Calculated properties

orthorhombic Y₂ScInN₄ (No. 65) (under biaxial strain of +2.4% in the (001) plane) was studied in r²SCAN, where its volume equals 13.9 Å³/atom.
Nb6RhAu (Pm-3) was studied in PET-OMAD-S (machine-learned potential), where its volume equals 17.0 Å³/atom.
rhombohedral MgPb₃Se₃Te (No. 160) was studied in r²SCAN, where its hole mass (harmonic mean over directions) equals 0.568 m_e.
Within r²SCAN, cubic NbFe₄Au (No. 216) (using the ZrFe₄Au cell parameters) is found to have a mean distance to the nearest neighbour of 2.591 Å and a mean distance from the Nb site to its 16 nearest neighbours of 2.922 Å.
beta-Al2TiO5 (Cmcm) (-1.2% uniaxial strain along [010]) was studied in r²SCAN, where its lowest optical phonon at the zone centre (negative if imaginary) equals 172.8 cm⁻¹, its mean electronic relative permittivity equals 3.848 and its long-wavelength refractive index (mean over directions) equals 1.962. Experiment gives unstrained Al2TiO5 (Cmcm) a refractive index of 2.025 (at 589 nm, least principal value).
monoclinic W₂O₂Cl₃F₃ (No. 6) was studied in rVV10, where its energy of formation equals -1.99 eV/atom.
Ba2RuZnO6 (Fm-3m) (-2% uniaxial strain along [111]) was studied in r²SCAN (remark: not the ground state), where its lowest optical phonon at the zone centre (negative if imaginary) equals 119.0 cm⁻¹.
Within r²SCAN, MoN (P63/mmc) (-0.5% uniaxial strain along [0001]) is found to have a density of states within about 0.2 eV of the Fermi level of 0.358 states/eV per atom, an energy relative to the unstrained cell of 0.486 meV/atom and a uniaxial stress, positive in tension of -3.182 GPa.
Within PET-OMat-S (machine-learned potential), tetragonal Hf₄VMo₃Ga₄ (No. 121) is found to have a volume of 17.4 Å³/atom.
hexagonal CaRh₃SnGe (No. 187) was studied in mBEEF (remark: doubtful: it includes the strain energy of another functional's geometry), where its energy of formation equals -0.74 eV/atom.
NbVAu2 (P4/mmm) (-0.75% biaxial strain in the (110) plane) was studied in HSE03, where its calculated band gap equals 0.00 eV.
Within r²SCAN, tetragonal BaCdTiSe₄ (No. 125) is found to have a volume of 32.1 Å³/atom.
Within HSE06, cubic PdSnTe (No. 216) is found to have a bulk modulus of 77 GPa.
hexagonal Ta₂Ti₂VN₅ (No. 187) was studied in PBEsol, where its volume equals 9.8 Å³/atom.
monoclinic K₂TiF₄Cl₂ (No. 12) was studied in PBEsol, where its volume equals 19.2 Å³/atom.
Within MS1, rhombohedral CsYIn₂Br₆ (No. 146) is found to have a volume of 42.8 Å³/atom.
Within PBEsol, GaAl2P3 (P3m1) (-1.2% biaxial strain in the (0001) plane) (remark: without LO-TO splitting) is found to have a top optical phonon of 447 cm-1.
Within HSE06, NiAs-type AlAs (P63/mmc) (remark: without LO-TO splitting) is found to have a top optical phonon of 414 cm-1. When AlAs (zinc blende, F-43m) is measured, the highest zone-centre phonon is 363 cm⁻¹ (Raman).
trigonal Ta₂V₄C₃N₃ (No. 156) was studied in PBEsol, where its calculated band gap equals 0.00 eV.
Within MEAM (force field), B19 VPt (ε_[010] = -1.6%, uniaxial) is found to have an energy relative to the unstrained cell of 4.849 meV/atom and a uniaxial stress, positive in tension of -5.967 GPa.
Within r²SCAN, hexagonal WTiGe₂ (No. 187) is found to have a density of states within about 0.2 eV of the Fermi level of 0.506 states/eV per atom, a mean Fermi velocity of 4.382 10⁵ m/s, a Drude plasma energy (mean over directions) of 4.782 eV, a Drude plasma energy (in the basal plane) of 5.237 eV, a Drude plasma energy (along c) of 3.710 eV and a resistivity times mean free path, ρλ (mean over directions) of 12.46 10⁻¹⁶ Ω m².
rhombohedral Ge₂Si₃C₂ (No. 160) (at 4 GPa) was studied in r²SCAN, where its lowest optical phonon at the zone centre (negative if imaginary) equals 54.26 cm⁻¹.
Within PBE0, tetragonal SnSi₇ (No. 115) ((001) biaxial strain, ε_∥ = +2.4%, ε_⊥ = 0) is found to have a calculated band gap of 1.59 eV.
Within MS-PBEl, monoclinic HgSbO₂F (No. 11) is found to have a calculated smallest direct gap of 1.278 eV.